| compound | space group | system | functional | result | measured |
|---|---|---|---|---|---|
| ordered Sb2S1.5Te1.5 | Cm | - | PBEsol | a-axis lattice constant 18.03 Å; length of lattice vector b 4.145 Å; length of lattice vector c 7.464 Å; density ρ 5.823 g/cm³; mean distance to the closest neighbouring atom 2.668 Å; lattice parameter β (conventional cell) 99.06 degrees | - |
| MgGeN2 | R3m | - | PBEsol | a-axis lattice constant 3.199 Å; length of lattice vector c 16.20 Å | - |
| InAlPAs | P3m1 | - | PBE | a-axis lattice constant 4.108 Å; length of lattice vector c 6.804 Å; density ρ 4.137 g/cm³; mean distance to the closest neighbouring atom 2.500 Å; mean interatomic distance between phosphorus and its 4 nearest neighbouring atoms 2.499 Å | - |
| Zn6S3SeTe2 | Pmm2 | - | PBEsol | a-axis lattice constant 4.007 Å; length of lattice vector b 4.007 Å; length of lattice vector c 16.82 Å | - |
| RuNi6Al7 | P4/mmm | Fe substituting for Ni (site 1 of 3), 16.7% Fe | PBE | a-axis lattice constant 2.950 Å; length of lattice vector c 19.78 Å; average distance from the dopant site to its 14 nearest neighbors 2.664 Å; ΔV/V (per-atom volumes) -0.447 % | - |
| ordered MnSi0.5Ge0.5 | P2_1 | - | PBE | a-axis lattice constant 4.610 Å; length of lattice vector b 4.608 Å; length of lattice vector c 4.614 Å; density ρ 7.138 g/cm³; mean distance to the closest neighbouring atom 2.328 Å; lattice parameter β (conventional cell) 90.77 degrees | - |
| 3R-NbS2 | - | - | PBE+D3(BJ) | a-axis lattice constant 3.300 Å; length of lattice vector c 17.65 Å; density ρ 4.699 g/cm³; mean distance to the closest neighbouring atom 2.464 Å; mean interlayer spacing ⟨d⟩ 5.885 Å | a = 3.335, c = 17.86 Å (rhombohedral layered (3R type), ceramic, powder XRD), density = 4.4 g/cm³ (rhombohedral, 298 K) |
| NbP | P-6m2 | Cr on the Nb site, under +1.5% of biaxial strain in the (0001) plane, 5.56% Cr | PBEsol | a-axis lattice constant 3.340 Å; length of lattice vector c 3.257 Å; average distance from the dopant site to its 6 nearest neighbors 2.449 Å; ΔV/V (per-atom volumes) -0.795 % | - |
| La2Pd4Zn3Ge3 | P6/mmm | - | PBEsol | a-axis lattice constant 5.393 Å; length of lattice vector c 8.565 Å; density ρ 8.602 g/cm³; mean distance to the closest neighbouring atom 2.713 Å; mean interatomic distance between palladium and its 6 nearest neighbouring atoms 2.648 Å | - |
| TiNbSi4 | Amm2 | - | PBE | a-axis lattice constant 3.596 Å; length of lattice vector b 3.553 Å; length of lattice vector c 13.78 Å; density ρ 4.775 g/cm³; mean distance to the closest neighbouring atom 2.518 Å; separation of the closest pair of atoms 2.418 Å | - |
| NiSi3P4 | Fmm2 | Ga substituting for Si (site 2 of 2), under +0.75% of biaxial strain in the (110) plane, 1 in 12 | PBEsol | a-axis lattice constant 7.281 Å; length of lattice vector b 7.356 Å; length of lattice vector c 10.43 Å; average distance from the dopant site to its 4 nearest neighbors 2.328 Å; ΔV/V (per-atom volumes) 0.212 % | - |
| 2H-MoSe2 | P6_3/mmc | Bi on the Mo site, 1 in 8 | PBE+D3(BJ) | a-axis lattice constant 3.371 Å; length of lattice vector c 12.60 Å; average distance from the dopant site to its 6 nearest neighbors 2.766 Å; ΔV/V (per-atom volumes) 4.749 % | - |
| CdO | Fm-3m | - | PBE | a-axis lattice constant 4.779 Å; density ρ 7.813 g/cm³; mean distance to the closest neighbouring atom 2.390 Å; separation of the closest pair of atoms 2.390 Å | a = 4.695 Å (rock salt, X-ray diffraction), density = 8150 kg/m³ (cubic, 298 K) |
| GeSi2C2Sn | P3m1 | Al on the Ge site, 1 in 4 | PBE | a-axis lattice constant 3.489 Å; length of lattice vector c 8.962 Å; average distance from the dopant site to its 3 nearest neighbors 2.346 Å; ΔV/V (per-atom volumes) -0.314 % | - |
| K2CaC2O6 | R-3m | - | PBE | a-axis lattice constant 5.431 Å; length of lattice vector c 18.56 Å | a = 5.387, c = 18.16 Å (diffraction) |
| cubic Laves phase ZrFe2 | - | Mn on the Fe site, 1 in 16 | PBEsol | a-axis lattice constant 6.930 Å; average distance from the dopant site to its 6 nearest neighbors 2.456 Å; ΔV/V (per-atom volumes) 0.057 % | - |
| CuPt-ordered In0.5Ga0.5Sb | - | - | r2SCAN | a-axis lattice constant 4.488 Å; length of lattice vector c 22.09 Å | - |
| willemite-II Si3N4 | I-43d | Ga substituting for Si, 1 in 12 | PBEsol | a-axis lattice constant 6.501 Å; average distance from the dopant site to its 4 nearest neighbors 1.900 Å; ΔV/V (per-atom volumes) 2.082 % | - |
| SrCu2Ge2 | I4/mmm | - | PBEsol | a-axis lattice constant 4.219 Å; length of lattice vector c 10.18 Å; density ρ 6.600 g/cm³; mean distance to the closest neighbouring atom 2.613 Å; separation of the closest pair of atoms 2.454 Å | a = 4.28, c = 10.31 Å |
| HfZr2N3 | Immm | O on the N site (site 1 of 2), 6.67% O | r2SCAN | a-axis lattice constant 3.226 Å; length of lattice vector b 4.559 Å; length of lattice vector c 9.700 Å; average distance from the dopant site to its 6 nearest neighbors 2.355 Å; ΔV/V (per-atom volumes) 0.100 % | - |
| t-ZrO2 | - | F on the O site, 1 in 16 | PBEsol | a-axis lattice constant 3.607 Å; length of lattice vector c 5.141 Å; average distance from the dopant site to its 2 nearest neighbors 2.167 Å; ΔV/V (per-atom volumes) 0.436 % | - |
| ordered ZnS0.5Se0.5 | P3m1 | Br on the S site, under +1% of biaxial strain in the (0001) plane, 1 in 9 | PBE | a-axis lattice constant 3.985 Å; length of lattice vector c 6.501 Å; average distance from the dopant site to its 4 nearest neighbors 2.715 Å; ΔV/V (per-atom volumes) 0.901 % | - |
| LaSi2NbO8 | I-4m2 | - | PBEsol | a-axis lattice constant 6.874 Å; length of lattice vector c 5.987 Å | - |
| MnNi3Al4 | P4/mmm | - | PBEsol | a-axis lattice constant 2.818 Å; length of lattice vector c 12.03 Å | - |